Within DFT-r2SCAN, the (105) surface of TbPtGe2 (space group Immm) is found to have a work function of 4.08 eV.

Within DFT-r2SCAN, the (010) surface of CrB-type ScSi (space group Cmcm) is found to have a work function of 2.57 eV.

The (211) surface plane of bcc elemental tantalum was studied in DFT-r2SCAN, where its work function equals 3.94 eV. As measured, it has a work function of 4.45 eV ((211) face).

Within DFT-r2SCAN, the (110) surface plane of fcc iridium (space group Fm-3m) is found to have a work function of 5.16 eV. Experiment gives it a work function of 5.42 eV (single crystal, (110) face, recommended value from a review of measurements).

Within DFT-r2SCAN, the (001) surface plane of Pt11In5 (space group P2/m) is found to have a work function of 4.60 eV.

Within DFT-r2SCAN, the (110) surface of TiZn2Sn (space group P4/mmm) is found to have a work function of 4.03 eV.

Within DFT-r2SCAN, the (100) surface of MoZn7 (space group Fm-3m) is found to have a work function of 4.32 eV.

The (310) surface plane of skutterudite nickel triphosphide (non-spin-polarized) was studied in DFT-r2SCAN, where its work function equals 5.12 eV.

The (211) surface of BaVO3 (space group Pm-3m) was studied in DFT-r2SCAN, where its work function equals 3.38 eV.

Within DFT-r2SCAN, the (10-17) surface plane of trigonal dititanium carbide (space group R-3m) is found to have a work function of 3.60 eV.

Within DFT-r2SCAN, the (101) surface plane of V2RuB2 (space group Cmmm) is found to have a work function of 4.89 eV.

The (021) surface of Zr3S (space group Cmcm) was studied in DFT-r2SCAN, where its work function equals 3.68 eV.

Within DFT-r2SCAN, the (0001) surface plane of LaZnSn (space group P6_3/mmc) is found to have a work function of 1.75 eV.

The (210) surface plane of ZrTaP (space group Pnma) was studied in r²SCAN+rVV10, where its work function equals 4.05 eV.

Within DFT-r2SCAN, the (331) surface plane of Ti2VIn (space group Fm-3m) is found to have a work function of 3.98 eV.

Within DFT-r2SCAN, the (301) surface plane of MoPd8 (space group I4/mmm) is found to have a work function of 5.02 eV.

Within DFT-r2SCAN, the (102) surface plane of Ti2NbZn (space group P4/mmm) is found to have a work function of 4.16 eV.

Within DFT-r2SCAN, the (001) surface plane of MnGaSi (space group P4/nmm) is found to have a work function of 4.80 eV.

Within DFT-r2SCAN, the (30-31) surface of Mg3Al (space group P63/mmc) is found to have a work function of 3.76 eV.

Within DFT-r2SCAN, the (0001) surface plane of Zr3Tc2Zn (space group P-3m1) is found to have a work function of 3.61 eV.

Within DFT-r2SCAN, the (20-21) surface of NiAs-type PtBi (space group P63/mmc) is found to have a work function of 4.43 eV.

Within DFT-r2SCAN, the (01-15) surface plane of MnCo2Al4 (space group R-3m) is found to have a work function of 4.46 eV.

The (210) surface plane of TiBe (space group Pm-3m) was studied in DFT-PBEsol, where its work function equals 4.01 eV.

The (11-1) surface plane of FeTi4S8 (space group C2/m) was studied in DFT-r2SCAN, where its work function equals 5.02 eV.

Within DFT-r2SCAN, the (101) surface plane of HfMnGe (space group Pnma) is found to have a work function of 3.75 eV.

The (012) surface plane of Fe6GeB2 (space group C2/m) was studied in DFT-r2SCAN, where its work function equals 4.69 eV.

The (012) surface plane of Hf2NiP (space group P2_1/m) (non-spin-polarized) was studied in DFT-r2SCAN, where its work function equals 3.78 eV.

The (110) surface plane of MnCu4Sn (space group F-43m) was studied in DFT-r2SCAN, where its work function equals 4.29 eV.

Within DFT-r2SCAN, the (001) surface plane of Al2Ti7O15 (space group C2/m) is found to have a work function of 3.62 eV.

Within DFT-r2SCAN, the (10-11) surface of Hf3Nb2Ga3 (space group P63/mcm) is found to have a work function of 3.73 eV.

The (103) surface plane of BaAg2In5 (space group Immm) was studied in DFT-r2SCAN, where its work function equals 3.81 eV.

Within DFT-r2SCAN, the (112) surface plane of Fe2MnGa (space group I4/mmm) is found to have a work function of 4.53 eV.